First-principles data

crystal & space group & case & method & V/N [Å^3/atom] & experiment \\
\hline
Pt$_5$Ta & No. 65 & under 4 GPa & DFT (PBEsol) & 15 & - \\
YSH & P63/mmc & +1% biaxial strain in the (11-20) plane & SCAN0 & 15 & - \\
Cs6Te2SeS & P3 & - & hybrid DFT (HSE06) & 48 & - \\
bismuth oxysulfide & No. 69 & - & MACE-MPA-0 (machine-learned potential) & 18 & - \\
GdNSn & No. 129 & - & hybrid DFT (HSE06) & 23 & - \\
Li3TeH & Pm-3m & - & DFT (PBEsol) & 14 & - \\
CaLa$_2$Pt$_8$Sr & No. 12 & - & vdW-DF2 & 25 & - \\
Be$_4$CdTe$_5$ & No. 119 & +0.8% [001] uniaxial strain & DFT (PBEsol) & 24 & - \\
BrHSeTl$_2$ & No. 11 & (001) biaxial strain, ε = +1.2% & DFT (PBEsol) & 27 & - \\
CoGaPdTi & No. 119 & under 4 GPa & DFT (r2SCAN) & 13 & - \\
AlAsC$_2$Hf$_4$ & No. 187 & - & MACE-MPA-0 (machine-learned potential) & 16 & - \\
CsScSe2 & R-3m & - & DFT (PBEsol) & 28 & - \\
CaCu4In & F-43m & - & PET-OMat-S (machine-learned potential) & 16 & - \\
SiTaTi & No. 129 & - & HISS & 16 & - \\
bismuth(III) sulfide & No. 167 & +1.6% [0001] uniaxial strain & DFT (PBEsol) & 27 & unstrained Bi2S3 (Pnma): volume = 25.35 Å³/atom (diffraction) \\
BaGeIn & No. 12 & - & DFT (r2SCAN) & 30 & - \\